Simulation summary

| formula | symmetry | case | functional | result | experimental value |
|---|---|---|---|---|---|
| monoclinic Ga2AlInO6 | Cm, monoclinic | - | r²SCAN | mean electron effective mass 0.27 electron masses | - |
| rutile-type CaBr2 | P42/mnm | (001) surface, 8.8 Å film | PBEsol | ionization potential 6.34 eV | - |
| monoclinic NbSnSeS3 | Pm, monoclinic | - | PBE+D3(BJ) | density of states at the Fermi level 0.481 states/eV per atom | - |
| trigonal SnO2 (tin dioxide) | P3_121, trigonal | Ga incorporated on the Sn sublattice (Ga_Sn), doped with 16.7% gallium | revTPSS | net spin moment of the cell 1 μB; largest spin moment on one atom 0.406 μB | - |
| NaAg2Al3O6 | C2/m | - | PBE0 | calculated band gap 3.70 eV | - |
| tetradymite-type Sb2SeTe2 | - | two-dimensional (2D) nanosheet, 1-layer slab | revPBE | calculated smallest direct gap 0.964 eV | bulk Sb2SeTe2 (R-3m): band gap = 0.34 eV (296 K, optical transmission) |
| monoclinic CuAl6 | C2/m, monoclinic | neutral O in an interstitial position (O_i), 28-atom supercell | PBE | density of states within about 0.4 eV of the Fermi level 0.365 states/eV per atom | - |
| trigonal ordered In0.5Ga0.5P | P3m1, trigonal | Cd incorporated on the Ga sublattice (Cd_Ga), 1 out of 9 | PBEsol | lattice constant a 3.998 Å; lattice constant c 6.610 Å; mean distance from the doped site to its 4 nearest neighbours 2.532 Å; change in volume per atom 0.887 % | - |
| monoclinic ordered AlP0.75As0.25 | Cm, monoclinic | - | PBE | volume 21.5 Å³ per atom | - |
| NiPt | - | (100) surface slab, roughly 9 Å in thickness, a {111} face of the cubic parent, outermost platinum substituted with palladium | LDA | work function 5.46 eV | - |
| beta-gallium oxide | - | (100) surface, 17.9-Å-thick slab | PBE | electron affinity 4.72 eV | electron affinity = 4 eV (single crystal, (100) face, photoemission spectroscopy) |
| BaSi | Cmcm | (100) surface, 7.4 Å film | r²SCAN | mean distance to the nearest neighbour 2.919 Å; distance between the film's outermost nuclei 4.928 Å; shortest distance between two atoms 2.434 Å | - |